Formula, Symmetry, Case, Method, Calculated band gap [eV], expt.
InPS4, I-4, +1.5% biaxial strain in the (100) plane, HSE06@PBE, 3.39, unstrained InPS4 (I-4): band gap 3.44 eV